Computed values

trigonal Cs$_{3}$F$_{2}$Br (#164) by DFT-r2SCAN → lowest optical phonon frequency at Γ (imaginary shown as negative) 40.83 cm-1, one-third of the trace of the high-frequency dielectric tensor 2.430, mean long-wavelength refractive index 1.559, birefringence Δn (n$_{e}$ − n$_{o}$) 0.016
Ba2HFI2 (#115), on the lattice of Ba2HFBr2 by DFT-r2SCAN → ε$_{s}$ 7.6
BePbS2 (C2/m) by r2SCANh → theoretical minimum direct energy gap 1.829 eV
ScGe2 (Cmcm), +1% biaxial strain in the (001) plane by LDA (VWN) → density of states within about 0.2 eV of the Fermi energy 0.436 states/eV per atom
hexagonal Ir$_{2}$Cu$_{3}$Al$_{3}$ (#189) by DFT-r2SCAN → enthalpy of formation -0.47 eV atom⁻¹
Heusler MnCo$_{2}$Ge, uniaxial strain ε = -0.8% along [111] by OFR2 → density of states within about 0.2 eV of the Fermi energy 0.315 states/eV per atom, average electron speed at the Fermi level 5.150 10⁵ m/s, spin polarisation near the Fermi level 97.78 %, maximum local spin moment 3.072 μB, E$_{strained}$ − E$_{unstrained}$ 1.014 meV/atom, uniaxial stress (tension positive) -3.025 GPa; vs experimental value: unstrained MnCo2Ge (Fm-3m): ordered moment = 3.25 μB (for Mn, XMCD)
monoclinic SnPtS$_{4}$ (#10) by DFT-r2SCAN (remark: without LO-TO splitting) → highest Γ-point phonon frequency 381 cm-1
hexagonal TiO (#187) by DFT-HSE06 → theoretical band gap 0.00 eV
LiZnPS4 (I-4) by rSCAN → enthalpy of formation -0.81 eV atom⁻¹
Sr6SnPbNF (F-43m) by DFT-r2SCAN (remark: doubtful: the gap is so narrow that the bands may be inverted) → effective mass of electrons 0.05 m₀
tetragonal Pt$_{2}$AgAu$_{5}$ (#139), uniaxial strain ε = -3% along [110] by DFT-PBEsol (remark: without LO-TO splitting) → highest Γ-point phonon frequency 180 cm-1
MgY2Cu (P4mm), on the lattice of MgY2Ag by DFT-PBEsol (remark: doubtful: two programs disagree under PBEsol) → ρλ along the c-axis 18.28 10⁻¹⁶ Ω m²
tetragonal MgLi$_{4}$P$_{2}$ (#136) by TASK → harmonic average of the effective mass of holes over crystal directions 0.768 m₀
monoclinic LuScIn$_{4}$S$_{8}$ (#12), -1% (010) biaxial strain by DFT-r2SCAN → lattice parameter along the a axis 13.43 angstrom, unit-cell edge length b 7.823 angstrom, c lattice constant 7.717 angstrom, density 4.678 g/cm3, average distance from each atom to its closest neighbor 2.578 angstrom, shortest S–X distance (X in the first shell) 2.536 angstrom
tetragonal ZnTiN$_{2}$ (#122) by SCAN+rVV10 → harmonic average of the effective mass of holes over crystal directions 0.956 m₀
rhombohedral CsCl$_{3}$ (#166) by DFT (LDA) → bulk modulus K 20 GPa